[MACE-MPA-0 (machine-learned potential)] hexagonal Ti₃Sn: volume = 17.9 Å^3/atom
[r²SCAN] Sr2AuP in Fm-3m: volume = 26.6 Å^3/atom
[MS2] Ca₄Ni in Pm-3m: volume = 34.8 Å^3/atom
[r²SCAN] tetragonal silicon disulfide: volume = 22.3 Å^3/atom; vs measured: volume 21.34 Å³/atom (diffraction)
[optPBE-vdW] BaLa₂Cd in P4mm: volume = 38.3 Å^3/atom
[OFR2] TiFeNiAl in F-43m: volume = 12.2 Å^3/atom
[GGA-PBEsol] SrAu₂SiSSe₃ in P1: volume = 24.9 Å^3/atom
[SevenNet-0 (machine-learned potential)] NbWCN in Amm2: volume = 11.2 Å^3/atom
[r²SCAN+D3(BJ)] WMo₂S₂Se₄ in Cm: volume = 19.7 Å^3/atom
[r²SCAN] IrGa₂ in Fm-3m: volume = 16.9 Å^3/atom; vs measured: IrGa2 (Cmcm): volume 15.32 Å³/atom (diffraction)
[GGA-PBEsol] InAl3AsSb3 in R3m: volume = 28.8 Å^3/atom
[GGA-PBEsol] ScAlN₂ in P-4m2: volume = 12.3 Å^3/atom
[r²SCAN] CoIrSb₂Te₂ in P2₁: volume = 21.4 Å^3/atom
[MS-PBEl] Ga₂AlB₂N₅ in Cm: volume = 8.9 Å^3/atom
[r²SCAN] RhPdZnAl in P4mm, [110] axis strained uniaxially by -1.5%: volume = 13.5 Å^3/atom
[LDA] Ga₃Al₂N₅ in I-4m2: volume = 10.8 Å^3/atom